Formula & Space group & System & experimental value & Functional & Remark & Electron affinity [eV] \\
\hline
GaAl4P4As & Cm & (010) surface, 7.9 Å film & - & DFT-LDA & - & 4.5 \\
SnSe2 & - & sheet, under +1.5% of biaxial strain in its plane & - & HSE06 hybrid DFT & - & 5.1 \\
cubic magnesium germanide & - & (111) face, 11.1 Å thick & - & PBEsol+D3(BJ) & - & 2.3 \\
AlGaTlP3 & #44 & (010) face, 8.0 Å thick & - & r2SCAN+D3(BJ) & - & 4.0 \\
GeBi2Te4 & R-3m & sheet, 2 layers & - & optB86b-vdW & - & 4.4 \\
InAlGaP3 & #156 & (11-20) face, 9.9 Å thick & - & PBEsol+D3(BJ) & - & 4.4 \\
Sn2TiS3Se3 & - & freestanding sheet & - & DFT (PBE) & doubtful & 5.8 \\
monoclinic zirconium dioxide & #14 & (010) face, 10.5 Å thick & ZrO2 (phase not stated): electron affinity 2.4 eV & DFT (PBE) & - & 1.7 \\
ZnMg2O3 & #164 & (10-10) face, 10.4 Å thick & - & DFT (PBEsol) & - & 3.9 \\
GeO2 (germania) & - & (101) surface slab, ≈7 Å thick, O → S substitution at the outermost O sites & - & DFT (PBEsol) & - & 5.1 \\
GaAlP2 & Pmn21 & (100) surface, 3.8 Å film & - & DFT-LDA & - & 4.1 \\
In2SeS & #156 & freestanding sheet, 4-layer-thick film & - & PBE+D3 & doubtful & 5.0 \\
Si3GeSn2 & #156 & (11-20) face, H-capped slab of thickness 6.3 Å & - & DFT-LDA & - & 3.3 \\
NaMgF3 & Pnma & (001) surface, 5.4 Å film & - & r2SCAN meta-GGA & - & 1.6 \\
Ga3PAs2 & #44 & (100) face, 3.9 Å thick & - & HSE06@PBE & - & 3.4 \\
ZrGeO4 (zirconium germanate) & #65 & (010) face, 10.0 Å thick & - & DFT (PBE) & - & 6.2 \\
BaGeF6 (barium hexafluorogermanate) & #166 & (11-20) face, 7.5 Å thick & - & vdW-DF-cx & - & 3.4 \\
In2NP & #160 & (11-20) face, 3.8 Å thick & - & DFT (PBEsol) & - & 4.0 \\
HgCdS2 & #29 & (100) face, 7.2 Å thick & - & HSE06@PBE & - & 4.3 \\
SnS2 & Fd-3m & (001) surface, 7.9 Å film & SnS2 (2H polytype, hexagonal layered, P-3m1): electron affinity 4.16 eV (single crystal, (001) face, 300 K, IPES and XPS secondary electron cut-off) & PW91 & - & 5.1 \\
Ca3S2Se & #187 & (11-20) face, 8.0 Å thick & - & DFT (PBEsol) & - & 2.4 \\
AlIn2As3 & #119 & (100) face, 4.3 Å thick & - & HSE06@PBE & - & 3.4 \\
rutile TiO2 & P42/mnm & (100) surface, 11.5 Å film & TiO2 (rutile, P42/mnm): electron affinity 3.9 eV (approximate) & r2SCAN+rVV10 & - & 5.5 \\
alpha-quartz SiO2 & P3121 & (0001) surface, 9.1 Å film & SiO2 (amorphous): electron affinity 0.9 eV (298 K) & r2SCAN meta-GGA & - & 4.4 \\
SnSiO4 & #20 & (110) face, 10.2 Å thick & - & DFT-LDA & - & 6.1 \\
β-gallium(III) oxide & #12 & (001) face, 22.3 Å thick & Ga2O3 (C2/m): electron affinity 4 eV & rev-vdW-DF2 & - & 5.8 \\
SnGeSi & P3m1 & (11-20) surface, 4.2 Å film, hydrogen-capped & - & DFT (PBE) & - & 2.9 \\
Bi2S3 (bismuth(III) sulfide) & #166 & freestanding sheet, 1L nanosheet & - & r2SCAN+D4 & - & 5.2 \\
SnS (tin monosulfide) & #62 & (010) face, 6.0 Å thick & SnS (Pnma): electron affinity 3.65 eV (single crystal, 300 K, XPS and IPES) & DFT (PBE) & - & 4.1 \\
Al2NP & #156 & (11-20) face, 6.9 Å thick & - & DFT (PBEsol) & - & 3.8 \\
GaInS2 & #160 & freestanding sheet, 1L nanosheet & - & DFT (PBEsol) & doubtful & 4.6 \\
CdTe & - & (110) film, about 9 Å thick, with Se for the outermost Te & - & HSE06@PBE & - & 4.2 \\